Simulation summary

compound, space group, expt., theory, heat of formation [eV per atom]
ScNi, Pm-3m, "formation enthalpy = -89.4 kJ/mol (powder, direct synthesis calorimetry)", r²SCAN, -0.5